Simulation summary

- Cs2Hg3Hf2S8 (space group P-1, triclinic): MACE-MPA-0 (machine-learned potential) (remark: without LO-TO splitting) highest Γ-point phonon frequency 359 cm⁻¹
- MgMo4AlC2 (space group P-6m2, hexagonal): MACE-MPA-0 (machine-learned potential) (remark: without LO-TO splitting) highest Γ-point phonon frequency 404 cm⁻¹
- NaBiHf2O6 (space group R3, rhombohedral): MACE-MPA-0 (machine-learned potential) (remark: without LO-TO splitting) highest Γ-point phonon frequency 756 cm⁻¹
- La2Mn2O3Te2 (space group I4/mmm, tetragonal): DFT-r2SCAN (remark: without LO-TO splitting) highest Γ-point phonon frequency 434 cm⁻¹
- SnSi6C (space group P-42m): BLYP (remark: without LO-TO splitting) highest Γ-point phonon frequency 503 cm⁻¹
- Ni4ZnAl3 (space group P4/mmm, tetragonal): DFT-PBEsol (remark: without LO-TO splitting) highest Γ-point phonon frequency 359 cm⁻¹
- AgSbS2 (space group Pnma, orthorhombic): DFT-r2SCAN (remark: without LO-TO splitting) highest Γ-point phonon frequency 335 cm⁻¹
- Zr2NiIn (space group P4/mmm, tetragonal): HISS (remark: without LO-TO splitting) highest Γ-point phonon frequency 187 cm⁻¹
- MgScAu2 (space group P63/mmc, hexagonal): DFT-PBEsol (remark: without LO-TO splitting) highest Γ-point phonon frequency 298 cm⁻¹
- PoO2 (space group Fm-3m, cubic), +3% biaxial strain in the (001) plane, other dimensions held: HISS+SOC (remark: without LO-TO splitting) highest Γ-point phonon frequency 469 cm⁻¹
- NbGa (space group Cmcm, orthorhombic): PET-OMat-S (machine-learned potential) (remark: without LO-TO splitting) highest Γ-point phonon frequency 286 cm⁻¹
- Cd5HgSe6 (space group P31m, trigonal): DFT-PBEsol (remark: without LO-TO splitting) highest Γ-point phonon frequency 192 cm⁻¹
- monoclinic AlNbO4, +1.5% uniaxial strain along [010]: DFT-PBEsol (remark: without LO-TO splitting) highest Γ-point phonon frequency 920 cm⁻¹
- YBiV2O8 (space group I-4m2, tetragonal): DFT-HSE06 (remark: without LO-TO splitting) highest Γ-point phonon frequency 920 cm⁻¹
- delafossite LaCuO2, -1.2% biaxial strain in the (0001) plane: DFT-r2SCAN (remark: without LO-TO splitting) highest Γ-point phonon frequency 654 cm⁻¹; vs expt.: unstrained LaCuO2 (3-layer polytype, R-3m): highest zone-centre phonon 652 cm⁻¹ (powder, Raman)
- K3ScCl6 (space group R-3, rhombohedral), +0.8% uniaxial strain along [0001]: MACE-MPA-0 (machine-learned potential) (remark: without LO-TO splitting) highest Γ-point phonon frequency 267 cm⁻¹
- Cs3Ag2Cl2Br3 (space group I4/mmm), +2% uniaxial strain along [110], other dimensions held: DFT-r2SCAN (remark: without LO-TO splitting) highest Γ-point phonon frequency 190 cm⁻¹
- Cs2Pb2I2Cl3Br (space group Amm2, orthorhombic), +3.6% shear strain between [100] and [001]: SG4 (remark: without LO-TO splitting) highest Γ-point phonon frequency 216 cm⁻¹
- CaCdOTe (space group P63mc): SG4 (remark: without LO-TO splitting) highest Γ-point phonon frequency 508 cm⁻¹
- Pt3Ni3Ge2Si (space group P-62m, hexagonal): MACE-MPA-0 (machine-learned potential) (remark: without LO-TO splitting) highest Γ-point phonon frequency 344 cm⁻¹
- Ba2CaZn3O3S3 (space group R3): DFT-r2SCAN (remark: without LO-TO splitting) highest Γ-point phonon frequency 545 cm⁻¹
- Ga2Al3As5 (space group Cm, monoclinic), at 2 GPa: DFT-r2SCAN (remark: without LO-TO splitting) highest Γ-point phonon frequency 383 cm⁻¹
- Hf3Zn2In (space group P4/mmm, tetragonal): DFT-r2SCAN (remark: without LO-TO splitting) highest Γ-point phonon frequency 185 cm⁻¹
- Mg4RhPd2Au (space group R-3m, rhombohedral), +1% uniaxial strain along [0001]: DFT-PBEsol (remark: without LO-TO splitting) highest Γ-point phonon frequency 299 cm⁻¹